## Ti₄Co₂AgIn₄ (P2/m, #10), +2.4% biaxial strain in the (001) plane
PBEsol results
volume per atom: 18 Å³/atom

## TaAlCo₄Mo₂ (P4̄m2, #115)
PET-OMat-S (machine-learned potential) results
volume per atom: 13 Å³/atom

## Ba2ScMoO6 (Fm-3m)
PBEsol results
volume per atom: 13 Å³/atom

## BaCaPb (Pnma, #62)
PET-OMat-S (machine-learned potential) results
volume per atom: 40 Å³/atom

## Ba₂Sc₂O₅ (P4/mmm, #123)
r²SCAN results
volume per atom: 16 Å³/atom

## Zn₂Al₂SiGeO₈F₂ (C2, #5)
MS1 results
volume per atom: 10 Å³/atom

## CaMnF₆ (Fm3̄m, #225)
OFR2 results
volume per atom: 16 Å³/atom

## SnFBr (P2₁/m, #11)
r2SCAN+rVV10 results
volume per atom: 25 Å³/atom

## TaFeIrNi (Pmmm, #47)
r²SCAN results
volume per atom: 13 Å³/atom

## tetrafluorosilane (C2/c, #15)
rVV10 results
volume per atom: 14 Å³/atom
expt.: SiF4 (I-43m): volume 15.83 Å³/atom (diffraction)

## full-Heusler MnCo₂Sn
MACE-MPA-0 (machine-learned potential) results
volume per atom: 13 Å³/atom
expt.: volume 13.57 Å³/atom (diffraction)

## Rb₄BeAsP (Cm, #8)
PBEsol results
volume per atom: 36 Å³/atom

## LaCuGe (P6̄m2, #187), +0.75% biaxial strain in the (0001) plane
SCAN results
volume per atom: 22 Å³/atom

## Ga2Al2PAs3 (P3m1), +1% uniaxial strain along [0001]
PBEsol+D3(BJ) results
volume per atom: 22 Å³/atom

## Li3TaO4 (I-43m)
r²SCAN results
remark: doubtful: the cell isn't fully relaxed
volume per atom: 9 Å³/atom
expt.: Li3TaO4 (C2/c): volume 9.43 Å³/atom (293 K, diffraction)

## Ta2GaSi (P63/mmc)
r²SCAN results
volume per atom: 17 Å³/atom

## C₄H₅NO₃ (P2₁2₁2₁, #19)
r2SCAN+D3(BJ) results
volume per atom: 9 Å³/atom
expt.: volume 9.41 Å³/atom (133 K, diffraction)

## Sc₆AlGaO (P4₂/mmc, #131)
SevenNet-0 (machine-learned potential) results
volume per atom: 19 Å³/atom

## Sc₂ZrNiCu₂Ga₃ (Imm2, #44)
r²SCAN results
volume per atom: 16 Å³/atom

## Ta₂Ag (Fmmm, #69)
r²SCAN results
volume per atom: 18 Å³/atom

## W₂TiS₆ (P6̄m2, #187)
GFN1-xTB (tight binding) results
remark: doubtful: it relaxed to a cell whose proportions differ from the given one's by over 8%
volume per atom: 17 Å³/atom

## Ti₂AlN MAX phase, +0.8% uniaxial strain along [0001]
PET-OMat-S (machine-learned potential) results
volume per atom: 13 Å³/atom

## LaV₂ (P6/mmm, #191)
MS-PBEl results
remark: not the ground state; doubtful
volume per atom: 21 Å³/atom

## Co2AgNi (P4/mmm)
MACE-MPA-0 (machine-learned potential) results
volume per atom: 13 Å³/atom